How well do first-principles methods describe CoMoO3(SeO3)·H2O (P-1)?

Volume. Calculations give 11.31 Å³/atom with r2SCAN+U. Measurements give 11.26 Å³/atom (293 K, diffraction).